Computed values

Q: What does DFT (r2SCAN) give for Zr₄GaN₂ (P6₃/mmc)?
A: The mean atomic volume is 16.2 Å³/atom.

Q: What does r²SCAN+rVV10 give for Ti₄Hg₂N (Fd3̄m) (no spin)?
A: The mean atomic volume is 15.4 Å³/atom.

Q: What does HSEsol give for Ca₂Bi₂O₅ (P2₁/m)?
A: The mean atomic volume is 16.6 Å³/atom.

Experimentally, LiTa3O8 (C2/c) has a volume of 11.41 Å³/atom (diffraction).
Task: estimate the DFT (r2SCAN) result for lithiotantite (LiTa₃O₈).
Answer: mean atomic volume 11.4 Å³/atom

Q: What does DFT (r2SCAN) give for HgZn₃S₄ (Pmn2₁)?
A: The mean atomic volume is 21.0 Å³/atom.

Task: estimate the r²SCAN+D4 result for Sb3AsTe3 (R-3m).
Answer: mean atomic volume 30.8 Å³/atom

Q: What does DFT (r2SCAN) give for HfSi₂O₆ (C2/c)?
A: The mean atomic volume is 13.1 Å³/atom.

Measurements on Ba2ZrO4 (I4/mmm) find a volume of 17.16 Å³/atom (diffraction).
Task: estimate the r²SCAN+rVV10 result for Ruddlesden-Popper Ba₂ZrO₄.
Answer: mean atomic volume 16.8 Å³/atom

Task: estimate the DFT (r2SCAN) result for BaPd₄B (Pnma).
Answer: mean atomic volume 17.4 Å³/atom

Q: What does DFT (r2SCAN) give for LiAg3Au3 (Cmmm)?
A: The mean atomic volume is 16.8 Å³/atom.

Task: estimate the r²SCAN+rVV10 result for Cu₁₆Mg₈PtGe₇Te₃₂ (I4̄2m).
Answer: mean atomic volume 27.9 Å³/atom

Task: estimate the DFT (r2SCAN) result for Y₂Ru₅Ga₉ (I4/mmm).
Answer: mean atomic volume 15.7 Å³/atom

Q: What does PBE0 give for pyrochlore scandium pyrogermanate?
A: The mean atomic volume is 10.0 Å³/atom.

Task: estimate the DFT (r2SCAN) result for Ni₂PdSe₂ (I4/mmm).
Answer: mean atomic volume 15.7 Å³/atom

Task: estimate the HSEsol result for CaSc₂Se₄ (P2/m).
Answer: mean atomic volume 24.7 Å³/atom

Task: estimate the DFT (r2SCAN) result for Th₃Ru (Pnma).
Answer: mean atomic volume 28.4 Å³/atom

Q: What does DFT (r2SCAN) give for Fe4Ga (I4/m)?
A: The mean atomic volume is 12.2 Å³/atom.

Task: estimate the r²SCAN+rVV10 result for Cs2Ga3(As3O10)(AsO4)2 (C2/c).
Answer: mean atomic volume 15.1 Å³/atom

As measured, NaScO2 (R-3m) has a volume of 11.77 Å³/atom (diffraction).
Task: estimate the DFT (r2SCAN) result for O3-NaScO₂.
Answer: mean atomic volume 11.7 Å³/atom

Experimentally, NbSe3 (P21/m) has a volume of 21.30 Å³/atom (diffraction).
Q: What does r²SCAN+rVV10 give for NbSe3 (P21/m)?
A: The mean atomic volume is 21.8 Å³/atom.

Q: What does DFT (r2SCAN) give for Ca26CrF54 (Immm)?
A: The mean atomic volume is 13.3 Å³/atom.

Task: estimate the r²SCAN+rVV10 result for LaGaSe₂ (Pm).
Answer: mean atomic volume 24.6 Å³/atom

Q: What does DFT (r2SCAN) give for Sc₃Sb₂Se (C2/m)?
A: The mean atomic volume is 23.8 Å³/atom.

Q: What does DFT (r2SCAN) give for CoPd₃ (Pnma)?
A: The mean atomic volume is 14.3 Å³/atom.